hybrid DFT (HSE06) gives trigonal PdHfTe4 (P-3m1, #164) a calculated band gap of 0.0 eV.

r2SCAN+SOC predicts that rhombohedral HfBaP2 (R-3m, #166) has a formation energy from the elements of -1.3 eV atom⁻¹.

optB88-vdW predicts that tetragonal PtMgCaGe2 (I-4m2, #119) has a volume of 20 Å³ per atom.

r2SCAN+D3(BJ) gives tetragonal ZnLiKSe2 (I-4m2, #119) a calculated band gap of 2.4 eV.

DFT (r2SCAN) gives CdHgBe2Te4 (P3m1) a lowest ω_opt(Γ) (< 0 if imaginary) of 18.80 1/cm.

hybrid DFT (HSE06) gives orthorhombic Cd2BaS3 (Immm, #71) (remark: doubtful) a directionally averaged hole effective mass (harmonic mean) of 0.576 m_0.

DFT (PBEsol) gives cubic GaMn2Ti (Fm-3m, #225) (under biaxial strain of +2.4% in the (001) plane, other dimensions fixed) (remark: doubtful) a DOS near E_F (about ±0.2 eV) of 0.571 states/eV per atom, an average v_F of 1.820 10⁵ m/s, a spin polarization around the Fermi energy of -80.55 %, a largest atomic spin magnetic moment of 1.838 Bohr magnetons, an energy relative to the unstrained structure of 17.13 meV/atom and an average in-plane stress (σ_xx + σ_yy)/2 (tensile > 0) of 8.640 GPa.

hybrid DFT (HSE06) gives cubic Ag4ZnCa (F-43m, #216) a DOS near E_F (about ±0.2 eV) of 0.454 states/eV per atom.

AM05 gives rhombohedral Cu4MgS3Te2 (R3m, #160) a DOS near E_F (about ±0.2 eV) of 0.752 states/eV per atom.

DFT-LDA predicts that tetragonal ScCuCl4 (I-4, #82) has a formation energy from the elements of -1.7 eV atom⁻¹.

optPBE-vdW predicts that AlAs (P42/mnm) (-2.4% uniaxial strain along [110]) has an energy relative to the unstrained structure of 3.086 meV/atom and a uniaxial normal stress (compression negative) of -1.608 GPa.

Experiment gives unstrained LaFeO3 (Pnma) an ordered moment of 4.6 μB (for Fe). hybrid DFT (HSE06) predicts that rhombohedral lanthanum ferrite ((0001) in-plane biaxial strain of -2.4%) has a largest atomic spin magnetic moment of 4.169 Bohr magnetons.

When LiO3 (Imm2) is measured, the volume is 9.78 Å³/atom (diffraction). hybrid DFT (HSE06) gives orthorhombic LiO3 (lithium ozonide) (Imm2, #44) a volume of 9 Å³ per atom.

r2SCAN+rVV10 predicts that W2S3O3 (C2/m) has a volume of 20 Å³ per atom.

DFT (r2SCAN) gives rhombohedral ordered InP0.75Sb0.25 (R3m, #160) (lattice fixed to that of In4As3Sb) a ⟨d_NN⟩ of 2.645 Å and a mean bond length between the P site and its 4 nearest neighbours of 2.656 Å.

SCAN gives BAl3Sb4 (R3m) (at 1.5 GPa) a calculated band gap of 0.0 eV.

r2SCAN+rVV10 predicts that rhombohedral Si2I (R-3m, #166) has a mass per unit volume of 3.790 g/cm^3, a ⟨d_NN⟩ of 2.400 Å, a lattice constant a of 3.932 Å, a unit-cell edge length c of 35.94 Å and an average I-site bond length (first coordination sphere) of 2.458 Å.

DFT (PBEsol) predicts that orthorhombic NaKCs2OI2 (Immm, #71) ((001) in-plane biaxial strain of -1.2%) has a lowest ω_opt(Γ) (< 0 if imaginary) of 25.13 1/cm, an ε_∞ (isotropic average) of 3.321 and a direction-averaged n(0) of 1.822.

WC predicts that Mg4Te3Se (P63mc) (remark: doubtful: it includes the strain energy of another functional's geometry) has a formation energy from the elements of -0.9 eV atom⁻¹.

hybrid DFT (HSE06) predicts that orthorhombic PdPt3Si2 (C222, #21) has a bulk modulus of 213 GPa.

hybrid DFT (HSE06) gives orthorhombic VTiO4 (Pnc2, #30) a volume of 10 Å³ per atom.

r2SCAN+D3(BJ) predicts that monoclinic ordered CuBr1.5Cl0.5 (Pm, #6) (remark: doubtful; without LO-TO splitting) has a highest Γ-point phonon frequency of 284 1/cm.

DFT (r2SCAN) predicts that monoclinic Ag2ZnSnS4 (silver zinc tin sulfide) (Pc, #7) ((001) in-plane biaxial strain of +1.5%) has a lowest ω_opt(Γ) (< 0 if imaginary) of 36.16 1/cm.

OFR2 predicts that rhombohedral RbGeP (R3m, #160) has a directionally averaged hole effective mass (harmonic mean) of 0.304 m_0.

HISS predicts that monoclinic ordered KTe0.5Se1.5 (Cc, #9) (lattice fixed to that of K2TeS3) has a calculated smallest direct gap of 2.835 eV.

DFT (PBEsol) predicts that tetragonal CdNaCsS2 (I-4m2, #119) has a stiffness matrix element C13 of 12.89 GPa, a stiffness matrix element C33 of 34.10 GPa, a stiffness matrix element C44 of 8.21 GPa, a Voigt-Reuss-Hill Poisson ratio ν_VRH of 0.273, a polycrystalline longitudinal sound velocity of 3.182 km/s and a polycrystalline shear wave velocity of 1.779 km/s.

rVV10 gives monoclinic Pt2La2IBr (C2/m, #12) a volume of 32 Å³ per atom.

rMS-RPBEl gives tetragonal InCuNiPd (I-4m2, #119) a formation energy from the elements of -0.2 eV atom⁻¹.

mBEEF predicts that orthorhombic Ag4FrBr5 (Immm, #71) has a conduction-band effective mass of 0.32 m_0.

DFT (r2SCAN) predicts that orthorhombic SnPb2SSe2 (Imm2, #44) has a volume of 28 Å³ per atom.

DFT-LDA predicts that cubic Mo2TaHf (Fm-3m, #225) has a formation energy from the elements of -0.1 eV atom⁻¹.

DD-r2SCANH gives rhombohedral WZnMgCaO6 (R3, #146) a calculated band gap of 5.6 eV.